Simulation summary

## C49 Si2Zr, at a pressure of 3 GPa
MS-PBEl results
average volume per atom: 16.3 Å³/atom
observed: Si2Zr (Cmcm) at ambient pressure: volume 16.79 Å³/atom (diffraction)

## Ca2CsRbSb2 (P4mm, tetragonal)
r²SCAN results
average volume per atom: 42.5 Å³/atom

## Bi2CaO6Zr (R-3, rhombohedral)
MACE-MPA-0 (machine-learned potential) results
average volume per atom: 15.9 Å³/atom

## HgO (R3m)
GGA-PBEsol results
average volume per atom: 17.2 Å³/atom
observed: HgO (Imm2): volume 16.13 Å³/atom (diffraction)

## AgAl2CuTe4 (I-42m, tetragonal)
PET-OMat-S+D3(BJ) (machine-learned potential) results
average volume per atom: 28.4 Å³/atom

## Ca3Cu2Mg (P4/mmm, tetragonal)
HSE06 results
average volume per atom: 26.3 Å³/atom

## N6Ta3TiZr2 (R32, rhombohedral)
GGA-PBEsol results
average volume per atom: 10.7 Å³/atom

## NaCl-type InSe
TPSS results
average volume per atom: 25.6 Å³/atom

## AuBiOTe (Cmme, orthorhombic)
vdW-DF3-opt1 results
average volume per atom: 21.6 Å³/atom

## Al2C3Ta (P-3m1, trigonal)
rev-vdW-DF2 results
average volume per atom: 10.3 Å³/atom

## AlAs3In3P (Pmm2, orthorhombic), at a pressure of 4 GPa
r²SCAN results
average volume per atom: 24.9 Å³/atom

## Al2Ga3P2Sb3 (R3m, rhombohedral)
GGA-PBEsol results
average volume per atom: 25.1 Å³/atom

## wurtzite BSb
GGA-PBEsol results
average volume per atom: 17.7 Å³/atom

## AgAuNi8 (P2/m, monoclinic)
HSE06 results
remark: doubtful: the cell isn't fully relaxed
average volume per atom: 12.9 Å³/atom

## ordered Hf0.5Zr1.5P (I4mm, tetragonal)
r²SCAN results
average volume per atom: 18.3 Å³/atom

## O6SSnSr (P312, trigonal)
GGA-PBEsol results
average volume per atom: 12.8 Å³/atom